crystal & symmetry & functional & volume [Å3/atom] & experimental value \\
\hline
Ru$_{2}$HoB$_{2}$ & No. 70 & r²SCAN & 14.1 & - \\
Zr3N4 & Pnma & r²SCAN & 12.4 & Zr3N4 (I-43d): volume 10.94 Å³/atom (diffraction) \\
InPa & No. 123 & r²SCAN & 24.9 & - \\
GaMn$_{2}$C MAX phase & No. 194 & r²SCAN & 11.3 & - \\
BaSbO$_{2}$Cl & No. 63 & r²SCAN & 21.1 & volume 20.63 Å³/atom (diffraction) \\
Ti3AlN & Pm-3m & GGA-PBEsol & 13.6 & - \\
MgCd2ZnTe4 & I-42m & r²SCAN & 33.2 & - \\
AuIrBa$_{3}$ & No. 146 & optB86b-vdW & 33.3 & - \\
Au2HfAl & Fm-3m & r²SCAN & 17.7 & - \\
Ti3SnO8 & Cmmm & r²SCANh & 10.7 & - \\
Cu$_{2}$SiTe$_{3}$ & No. 9 & HSEsol & 25.4 & - \\
AlPt$_{2}$Ba & No. 62 & r²SCAN & 21.8 & - \\
delafossite InAgO$_{2}$ & - & r²SCAN & 14.8 & volume 14.63 Å³/atom (diffraction) \\
Bi$_{3}$InZr$_{5}$ & No. 193 & r²SCAN+rVV10 & 22.9 & - \\
Ag$_{4}$Pd$_{3}$ & No. 166 & r²SCAN & 16.1 & - \\
NiSc$_{2}$S & No. 63 & r²SCAN & 17.2 & - \\
Au$_{6}$CaSi$_{2}$ & No. 166 & r²SCAN & 19.7 & - \\
In$_{3}$NiCa & No. 62 & r²SCAN & 22.2 & - \\
pyrochlore Sn$_{2}$Nd$_{2}$O$_{7}$ & - & r²SCANh & 13.5 & - \\
CdMgLi & No. 63 & r²SCAN & 19.4 & - \\
InLa$_{5}$Te$_{4}$ & No. 87 & r²SCAN+rVV10 & 34.2 & - \\
LaSrNaF$_{6}$ & No. 143 & r²SCAN & 14.1 & - \\
GdZnSi3 & Cmmm & r²SCAN+rVV10 & 18.2 & - \\
GaIrSr$_{2}$ & No. 38 & r²SCAN & 28.3 & - \\
Ga$_{2}$InAg$_{3}$Se$_{6}$ & No. 82 & r²SCAN+rVV10 & 25.5 & - \\
PtK$_{2}$C$_{2}$ & No. 164 & HSE & 24.2 & - \\
YAlSe3 & Pm & r²SCAN & 28.4 & - \\
MgKP & No. 129 & r²SCAN & 24.8 & - \\
PdTlPb & Fmmm & r²SCAN & 23.1 & - \\
ZnSrO$_{2}$ & No. 26 & HSE & 14.7 & ZnSrO2 (Pnma): volume 13.90 Å³/atom (diffraction) \\
Cu$_{2}$MgLa & No. 194 & r²SCAN & 20.9 & - \\
Sr$_{2}$Li$_{2}$Ge$_{5}$O$_{13}$ & No. 2 & r²SCAN & 14.1 & - \\